Calculated properties

## V<sub>3</sub>HfO<sub>8</sub> [Cmmm]
LAK results
density of states N(E) averaged over approximately E<sub>F</sub> ± 0.4 eV: 0.392 states/eV per atom
spin polarisation in the vicinity of the Fermi level: 99.99 %
largest local spin magnetic moment μ<sub>spin</sub>: 1.141 μB

## WMo7N8 [P3m1]
DFT-PBE results
density of states N(E) averaged over approximately E<sub>F</sub> ± 0.4 eV: 0.404 states/eV per atom

## CoNi3Pt8 [Pm-3m]
DFT-PBEsol results
density of states N(E) averaged over approximately E<sub>F</sub> ± 0.4 eV: 1.397 states/eV per atom
spin polarisation in the vicinity of the Fermi level: -39.24 %
largest local spin magnetic moment μ<sub>spin</sub>: 2.038 μB

## ordered W<sub>0.25</sub>Mo<sub>0.75</sub>Ru<sub>3</sub> [Pmm2], -1% uniaxial strain parallel to [001]
DFT-PBEsol results
density of states N(E) averaged over approximately E<sub>F</sub> ± 0.4 eV: 0.949 states/eV per atom
stress along the uniaxial loading direction (positive for tension): -4.462 GPa

## ordered PtGe<sub>0.375</sub>Si<sub>0.625</sub> [Pm], (001) in-plane biaxial strain of +0.5%
DFT-PBE results
density of states N(E) averaged over approximately E<sub>F</sub> ± 0.4 eV: 0.250 states/eV per atom

## HfNbN2 [Imma]
DFT-PBE results
density of states N(E) averaged over approximately E<sub>F</sub> ± 0.4 eV: 0.371 states/eV per atom

## VO2(B) [C2/m], -3% uniaxial strain along [100], other dimensions held
DFT-PBEsol results
density of states N(E) averaged over approximately E<sub>F</sub> ± 0.4 eV: 0.423 states/eV per atom
spin polarisation in the vicinity of the Fermi level: 73.95 %
largest local spin magnetic moment μ<sub>spin</sub>: 1.113 μB
energy difference ΔE with respect to the unstrained lattice: 9.783 meV atom⁻¹
stress along the uniaxial loading direction (positive for tension): -9.062 GPa

## MoSi<sub>3</sub>C<sub>4</sub> [P3m1]
SCAN results
remark: doubtful: the average over energy may be far from the value at the Fermi level itself, and can even change the other way
density of states N(E) averaged over approximately E<sub>F</sub> ± 0.4 eV: 0.211 states/eV per atom

## L10 PdFe [P4/mmm], FM spin arrangement
WC results
density of states N(E) averaged over approximately E<sub>F</sub> ± 0.4 eV: 0.736 states/eV per atom
spin polarisation in the vicinity of the Fermi level: -56.14 %
largest local spin magnetic moment μ<sub>spin</sub>: 2.902 μB
lab value: PdFe (P4/mmm): ordered moment 3.01 μB (for Fe, extrapolated from room temperature to 0 K, by neutron diffraction)

## RuCoSn8 [I-4c2]
DFT-PBEsol results
density of states N(E) averaged over approximately E<sub>F</sub> ± 0.4 eV: 0.410 states/eV per atom

## Sn<sub>3</sub>Ti<sub>5</sub> [P6<sub>3</sub>/mcm]
MS2 results
density of states N(E) averaged over approximately E<sub>F</sub> ± 0.4 eV: 0.802 states/eV per atom

## TiWO<sub>4</sub> [Pmmm], +3% biaxial strain parallel to (100), zero out-of-plane strain
SCAN results
density of states N(E) averaged over approximately E<sub>F</sub> ± 0.4 eV: 0.443 states/eV per atom